Computed values

With PBE+D3(BJ), we obtain for an As$_{S}$ center (site 7 of 7) in ordered SnS$_{1.75}$Se$_{0.25}$ (No. 156) (1 in 21) an a of 3.718 Å, a cell length c of 22.65 Å, an average distance from the impurity site to the 3 nearest atoms of 2.702 Å and a lattice volume change on a per-atom basis of -1.243 %. With DFT (PBEsol), we obtain for Al substituting for Sn in SnGeSe4 (I-4) (20% Al) an a of 5.663 Å, a cell length c of 10.21 Å, an average distance from the impurity site to the 4 nearest atoms of 2.407 Å and a lattice volume change on a per-atom basis of -4.098 %. With DFT (PBE), we obtain for Ni2Cu3 (R-3m) an a of 2.523 Å, a cell length c of 31.09 Å, a ρ$_{calc}$ of 8.953 g/cm^3, an average nearest-neighbor distance of 2.523 Å and a minimum interatomic distance of 2.523 Å. Calculations on InN$_4$Sc$_2$Y (No. 119) with DFT (PBE) yield an a of 4.674 Å and a cell length c of 9.328 Å. Calculations on Bi$_3$SbTe$_6$ (No. 8) with PBE+D3(BJ) yield an a of 20.23 Å, a b lattice parameter of 4.349 Å, a cell length c of 7.541 Å, a ρ$_{calc}$ of 7.637 g/cm^3, an average nearest-neighbor distance of 3.064 Å and an interaxial angle β in the conventional cell of 97.11 degrees. Calculations on alpha-cristobalite-like carbon dioxide with DFT-LDA yield an a of 3.986 Å, a cell length c of 5.528 Å, a ρ$_{calc}$ of 3.327 g/cm^3, an average nearest-neighbor distance of 1.367 Å and a minimum interatomic distance of 1.367 Å. When CO2 (solid, Pa-3) is measured, the density is 1564 kg/m³ (194.75 K, solid at sublimation point). With DFT (PBEsol), we obtain for a Ge$_{Sb}$ center in zinc-blende gallium antimonide (No. 216) (1 in 16) an a of 6.083 Å, an average distance from the impurity site to the 4 nearest atoms of 2.459 Å and a lattice volume change on a per-atom basis of -1.405 %. Calculations on gallium(II) sulfide (No. 160) with PBE+D3(BJ) yield an a of 3.608 Å, a cell length c of 23.07 Å, a ρ$_{calc}$ of 3.900 g/cm^3, an average nearest-neighbor distance of 2.355 Å and an average spacing between neighboring layers of 7.690 Å. When GaS (R3m) is measured, a = 3.601, c = 23.38 Å (3-layer polytype, powder, X-ray diffraction). When GaS (hexagonal (lamellar), P63/mmc) is measured, the density is 3.86 g/cm³.